Calculated properties

hexagonal BN(0001) covered by Zr(0001) | r2SCAN+rVV10 | closest atomic contact across the interface: 2.38 angstrom | dipole potential step across the interface: 1.34 eV
GaSb(110) covered by Ti$_3$Al(10-10) | r2SCAN+rVV10 (remark: this method failed a lab check: work of separation) | W$_{sep}$: 2.25 J m⁻²
ZnGa$_2$O$_4$(100) covered by TiIr$_3$(100) | r2SCAN+rVV10 | closest atomic contact across the interface: 1.82 angstrom | dipole potential step across the interface: -0.108 eV
MgSb$_2$O$_6$(100) covered by TeO$_2$(101) | r2SCAN+rVV10 | W$_{sep}$: 0.798 J m⁻² | closest atomic contact across the interface: 1.97 angstrom | dipole potential step across the interface: -0.631 eV
ZrC/ZnS(110) Schottky contact | r2SCAN with HSE06 band edges (remark: this method failed a lab check: a barrier's change between two contacts on one III–V crystal; this method failed a lab check: a barrier's change between two nitrides or other such compounds on Si or Ge) | n-type Schottky barrier: 1.07 eV | p-type Schottky barrier: 2.29 eV
In0.75Al0.1875Ga0.0625As/In0.6875Al0.1875Ga0.125As0.75Sb0.25 on In0.875Al0.125As(001) | HSE06+SOC | conduction band offset ΔE$_c$ (positive if lower in In$_{0.75}$Al$_{0.1875}$Ga$_{0.0625}$As): 0.0667 eV | valence band offset ΔE$_v$ (positive if lower in In$_{0.6875}$Al$_{0.1875}$Ga$_{0.125}$As$_{0.75}$Sb$_{0.25}$): -0.229 eV | calculated bandgap of In$_{0.75}$Al$_{0.1875}$Ga$_{0.0625}$As: 0.651 eV | calculated bandgap of In$_{0.6875}$Al$_{0.1875}$Ga$_{0.125}$As$_{0.75}$Sb$_{0.25}$: 0.488 eV
NaBr(100) covered by Pt(100) | r2SCAN+rVV10 (remark: this method failed a lab check: work of separation) | W$_{sep}$: 0.698 J m⁻²
Ge–SiGe (Ge content 46.875%) heterointerface on a (001) Si substrate | HSE06+SOC | conduction band offset ΔE$_c$ (positive if lower in Ge): -0.229 eV | valence band offset ΔE$_v$ (positive if lower in Si$_{0.53125}$Ge$_{0.46875}$): 0.573 eV | calculated bandgap of Ge: 0.455 eV | calculated bandgap of Si$_{0.53125}$Ge$_{0.46875}$: 0.799 eV
CsF(100) on a SnF$_3$(100) substrate | r2SCAN+rVV10 with HSE06 band edges | valence band offset ΔE$_v$ (positive if lower in SnF$_3$): -3.07 eV | conduction band offset ΔE$_c$ (positive if lower in SnF$_3$): 0.309 eV
triclinic BiIn$_4$Sb$_3$O$_{16}$ (P-1, triclinic) | DFT-r2SCAN | shear modulus μ: 84 GPa | Young's modulus (Y): 218 GPa
tetragonal LiFeSi$_2$O$_6$ (P4$_3$, tetragonal) | r2SCAN+U | atomic volume: 14 Å³/atom; vs lab value: LiFeSi2O6 (C2/c): volume 10.39 Å³/atom (diffraction)
C (Fd-3m) | DFT-r2SCAN | reaction exothermicity with solid nickel: 0.00 eV per Ni atom | mass of Ni taken up in step 1 relative to initial sample mass: 0.0 %
hexagonal Hf$_6$NiAlSb (P-62c, hexagonal) | DFT-r2SCAN | incompressibility: 131 GPa
P-3m1 Er2O2Se(0001) on Fm-3m CaF2(111) | r2SCAN+rVV10 with HSE06 band edges (remark: 4f levels left out) | valence band offset ΔE$_v$ (positive if lower in CaF$_2$): 5.03 eV | conduction band offset ΔE$_c$ (positive if lower in CaF$_2$): -1.49 eV
MgV$_2$O$_6$(001) covered by NaF(100), fit 2 | r2SCAN+rVV10 | W$_{sep}$: 0.383 J m⁻² | closest atomic contact across the interface: 2.04 angstrom | dipole potential step across the interface: -1.26 eV
ZrC/InAs(110) Schottky contact | r2SCAN with HSE06 band edges (remark: this method failed a lab check: a barrier's change between two contacts on one III–V crystal; this method failed a lab check: a barrier's change between two nitrides or other such compounds on Si or Ge) | n-type Schottky barrier: -0.618 eV | p-type Schottky barrier: 0.868 eV
MoSe$_2$(0001) covered by rhombohedral Al$_2$O$_3$(0001) | r2SCAN+rVV10 | W$_{sep}$: 0.410 J m⁻² | closest atomic contact across the interface: 2.82 angstrom | dipole potential step across the interface: 0.420 eV
TeO$_3$(11-20) covered by Zn$_2$SiO$_4$(11-20) | r2SCAN+rVV10 | W$_{sep}$: 1.60 J m⁻² | closest atomic contact across the interface: 1.68 angstrom | dipole potential step across the interface: -0.663 eV
cubic TiV (Pm-3m, cubic) | DFT-r2SCAN | calculated density: 5.05 g/cc | ΔE vs. competing phases: -86 meV/atom | E$_{coh}$ per atom: 4.78 eV per atom | DOS(E$_F$): 0.62 per eV per atom
HfTe$_2$(0001)/Ag$_3$AsSe$_3$(11-20) interface | r2SCAN+rVV10 with HSE06 band edges (remark: this method failed a lab check: a barrier's change between two metals on one substrate) | n-type Schottky barrier: 1.32 eV | p-type Schottky barrier: 0.0273 eV
C2/c Pd5B2(100) on F-43m AlSb(110) | r2SCAN+rVV10 with HSE06 band edges (remark: this method failed a lab check: a barrier's change between two metals on one substrate) | n-type Schottky barrier: 1.07 eV | p-type Schottky barrier: 0.483 eV
LiI(100) covered by AuZn(110) | r2SCAN+rVV10 (remark: this method failed a lab check: work of separation) | W$_{sep}$: 0.335 J m⁻²
NaBr(110) on an InS(101) substrate | r2SCAN+rVV10 with HSE06 band edges | valence band offset ΔE$_v$ (positive if lower in InS): -1.88 eV | conduction band offset ΔE$_c$ (positive if lower in InS): 1.57 eV
Sn(101)/1L HfS$_2$ contact | r2SCAN+rVV10 | work of separation without relaxation: 0.379 J m⁻² | equilibrium interlayer distance d$_{eq}$: 2.92 angstrom | work function Φ of the contact: 4.38 eV | VL shift on addition of the two-dimensional layer: 0.749 eV
hexagonal VW$_3$C$_4$ (P6$_3$/mmc, hexagonal) | DFT-r2SCAN (remark: the crystal is unstable) | reaction exothermicity with solid nickel: 0.02 eV per Ni atom
zinc-blende BN(110) covered by TiAl$_3$(112) | r2SCAN+rVV10 (remark: this method failed a lab check: work of separation) | W$_{sep}$: 1.93 J m⁻²
BiInO$_3$(010) on a cubic C(110) substrate | r2SCAN+rVV10 with HSE06 band edges | valence band offset ΔE$_v$ (positive if lower in C): -0.428 eV | conduction band offset ΔE$_c$ (positive if lower in C): -1.89 eV
orthorhombic Cr$_5$B$_6$ (Cmmm, orthorhombic) | DFT-PBEsol | calculated VBM–CBM gap: 0.0 eV
MoO$_3$(100) covered by Co$_2$Si(001) | r2SCAN+rVV10 (remark: this method failed a lab check: work of separation) | W$_{sep}$: 1.31 J m⁻²
D022 ZrAl3 (I4/mmm) | DFT-r2SCAN | atomic volume: 17 Å³/atom
InGaAs$_2$(112) [zincblende (110)] on a MnF$_2$(100) substrate | r2SCAN+rVV10 with HSE06 band edges | valence band offset ΔE$_v$ (positive if lower in MnF$_2$): 2.17 eV | conduction band offset ΔE$_c$ (positive if lower in MnF$_2$): -2.09 eV
Pnma TiSi(210) on P21/c HfO2(10-1), fit 2 | r2SCAN+rVV10 | closest atomic contact across the interface: 1.79 angstrom | dipole potential step across the interface: 0.960 eV